First-principles data

We ran DFT (r2SCAN) on the sodium gadolinium titanium oxide NaGdTi2O6 [Cmcm, No. 63] and found that its net magnetic moment μ is 0.00 μB per atom.
We ran r2SCAN+D4 on SeCl2 [P212121] and found that its formation energy per atom is -0.31 eV atom⁻¹.
We ran G0W0@r2SCAN (with r2SCAN's spin-orbit coupling added) on NaSrBr3 [R3c] and found that its computed E$_{g}$^dir (G0W0+SOC) is 7.17 eV and its computed energy difference between the lowest direct and fundamental quasiparticle gaps (G₀W₀ including spin–orbit coupling) is 0.00 eV.
We ran r2SCANh on SrGa$_{2}$As$_{2}$O [No. 186] and found that its computed fundamental gap including spin–orbit effects is 1.88 eV and its decomposition energy ΔE$_{d}$ (compound minus competing phases) is 16 meV/atom.
We ran r2SCAN+U on Na$_{2}$CuZrO$_{4}$ [No. 12] and found that its K$_{0}$ is 103 GPa.
We ran DFT (r2SCAN) on Cu3In7 [Im-3m] and found that its formation energy per atom is -0.01 eV atom⁻¹.
We ran hybrid DFT (HSE06) on MoO$_{3}$ [No. 63] (spin-paired calculation) and found that its cell volume per atom is 14.2 Å3/atom. In experiments on MoO3 (Pnma), the volume is 12.69 Å³/atom (diffraction).
We ran Meep, on r2SCAN with the gap of HSE06 on ordered Cd$_{0.25}$Zn$_{0.75}$Sb$_{2}$O$_{4}$ [No. 16] (gap: HSE06, wavelength: 193, period: 100, width: 30, height: 150) and found that its wire-grid polarisation extinction ratio for 193 nm light is 31.7 dB and its wire grid polarizer transmission (193 nm) is 29 %.
When Zn$_{2}$CoMn$_{9}$N$_{12}$ [No. 69] is calculated with r2SCAN, harmonic, the frequency of the lowest-lying optic mode at the Brillouin-zone centre (r²SCAN, imaginary taken as negative) is 129 1/cm, the r2SCAN wavenumber of the highest optical mode at Γ excluding the non-analytical term is 627 1/cm, the min. cell-doubling phonon freq. (r2SCAN, imaginary as negative) is 75 1/cm, the wavenumber of the largest imaginary mode at the r²SCAN level (written as negative, 0 if absent) is 0 1/cm, the upper limit of the r2SCAN phonon spectrum is 629 1/cm and the mode-averaged phonon frequency ω$_{avg}$ from the r2SCAN meta-GGA is 326 1/cm.
When LaNdRhIrO6 [P21] is calculated with DFT (r2SCAN), the cell volume per atom is 12.5 Å3/atom.
When the (212) surface plane of YInSn$_{2}$ [No. 123] is calculated with DFT (PBEsol), the workfunction is 3.88 eV.
When KAl$_{3}$SnP$_{4}$ [No. 156] is calculated with r2SCAN+rVV10, the formation energy per atom is -0.62 eV atom⁻¹.
When Sn$_{3}$TeS$_{6}$ [No. 5] is calculated with r2SCAN+rVV10, the formation energy per atom is -0.44 eV atom⁻¹.
We ran r2SCAN+rVV10 on ZrNb$_{2}$WO$_{4}$(AsO$_{4}$)$_{4}$ [No. 6] and found that its computed E$_{g}$ is 3.01 eV.
When ordered ZnTe$_{0.75}$Se$_{0.25}$ [No. 215] is calculated with r2SCAN+rVV10, the formation energy per atom is -0.59 eV atom⁻¹.
When AuAsTe [No. 15] is calculated with r2SCAN+rVV10, the volumetric mass density is 8.86 g/cm3, the decomposition energy ΔE$_{d}$ (compound minus competing phases) is 3 meV/atom and the energy of cohesion is 3.15 eV atom⁻¹.